PBE0 run on ScAu₂FeO₄ [C2/m, No. 12] finished: calculated energy gap = 2.07 eV
PET-OMat-S+D3(BJ) (machine-learned potential) run on Zn₂SeTe [P3m1, No. 156], +3% biaxial strain in (0001), no Poisson relaxation finished: strain energy = 17.43 meV/atom, average in-plane normal stress (+ tensile, − compressive) = 3.366 GPa
WC run on NbP [Fm3̄m, No. 225] finished: electronic DOS in a window of about ±0.2 eV centered on the Fermi energy = 0.731 states/eV per atom, average Fermi velocity = 6.758 10⁵ m/s
PBEsol run on YNi₂Si₂ [I4/mmm, No. 139] finished: density ρ = 5.986 g/cm³, ⟨dNN⟩ = 2.429 Å, lattice parameter along the a axis = 3.929 Å, cell parameter along the c axis = 9.434 Å, avg. NN distance at the Ni site (4 neighbors) = 2.279 Å [measured: a = 3.959, c = 9.55 Å (diffraction)]
PBEsol run on In₂O₃ [C2/m, No. 12] finished: calculated energy gap = 0.85 eV [measured: In2O3 (bixbyite): optical gap = 3.7 eV (onset of strong direct absorption, not the fundamental gap, optical absorption)]
r2SCAN run on Pt3Hg [Pm-3m], -0.8% biaxial strain in the (111) plane (remark: without LO-TO splitting) finished: highest phonon wavenumber at q = 0 (without LO–TO splitting) = 172 cm^-1
CHGNet 0.3.0 (machine-learned potential) run on rock salt NaBr [Fm3̄m, No. 225], -2.4% biaxial strain parallel to (001) finished: strain energy = 3.885 meV/atom, average in-plane normal stress (+ tensile, − compressive) = -1.013 GPa
PBE run on NbWCr2N2 [P4/nmm], P4/nmm order with 0% unlike pairs finished: electronic DOS in a window of about ±0.4 eV centered on the Fermi energy = 0.470 states/eV per atom, energy relative to the P4/nmm ordering with 50% unlike pairs = 0.646 meV/atom
PBEsol run on CdZn₂Te₃ [P3m1, No. 156], at 2 GPa finished: calculated lowest direct band-gap energy E_dir = 0.834 eV
rigid-ion Morse (force field) run on GeSi₂O₆ [C222, No. 21], +3.6% biaxial strain parallel to (100) finished: strain energy = 23.25 meV/atom, average in-plane normal stress (+ tensile, − compressive) = 6.959 GPa
GFN1-xTB (tight binding) run on columbite TiO₂ finished: harmonic mean of the directional hole effective masses = 1.051 m_e [measured: TiO2 (anatase, I41/amd): hole mass = 0.8 m_e (298 K)]
LDA run on NaNbSeS [P6̄m2, No. 187], uniaxial strain ∥ [0001]: -2.25% finished: lattice parameter along the a axis = 3.425 Å, cell parameter along the c axis = 14.03 Å, density ρ = 5.287 g/cm³, ⟨dNN⟩ = 2.575 Å, shortest Na–neighbor distance in the first coordination shell = 2.728 Å, longest center-to-vertex distance in the Na coordination polyhedron = 2.814 Å
MEAM (force field) run on MnFe3 [P4/mmm], -2% biaxial strain in the (110) plane finished: atomic volume = 11.7 Å³ per atom
EAM (force field) run on C16 Zr₂Ni, uniaxial strain ∥ [100]: -3% finished: atomic volume = 17.7 Å³ per atom [measured: unstrained Zr2Ni (I4/mcm): volume = 18.32 Å³/atom (diffraction)]
PET-MAD-S 1.6 (machine-learned potential) run on Rb₂Ge₂H₅Br [P4/mmm, No. 123] finished: ΔEf = -0.04 eV atom⁻¹
PBE+SOC run on rock salt HfC, uniaxial strain ∥ [001]: +2% finished: electronic DOS in a window of about ±0.2 eV centered on the Fermi energy = 0.133 states/eV per atom
PBEsol run on KCNSe [Pbcm, No. 57] finished: atomic volume = 22.1 Å³ per atom
LDA run on NiW2 [Fm-3m] finished: ΔEf = 0.81 eV atom⁻¹
r2SCAN run on Pd2GeSi [P4mm], +1.5% shear strain between [110] and [001] finished: ⟨dNN⟩ = 2.496 Å, shortest Ge–neighbor distance in the first coordination shell = 2.487 Å, longest center-to-vertex distance in the Ge coordination polyhedron = 2.607 Å
LDA run on Sc2In2GaN5 [R3m], -0.75% biaxial strain in the (0001) plane finished: out-of-plane strain normal to (0001) = 0.433 %
GFN1-xTB (tight binding) run on ZrTi3O8 [Immm], +1% biaxial strain in the (001) plane finished: harmonic mean of the directional hole effective masses = 0.867 m_e, strain energy = 2.265 meV/atom, average in-plane normal stress (+ tensile, − compressive) = 3.661 GPa
r2SCAN run on TiSiO₄ [P2₁, No. 4] finished: ΔEf = -3.09 eV atom⁻¹
HSEsol run on Ge2Au2Te5 [P-3m1], on the lattice of Ge2Sc2Te5 finished: calculated energy gap = 0.00 eV
PBE+D3(BJ) run on HgZn₂PSb [P4mm, No. 99] finished: density ρ = 6.964 g/cm³, ⟨dNN⟩ = 2.611 Å, lattice parameter along the a axis = 3.825 Å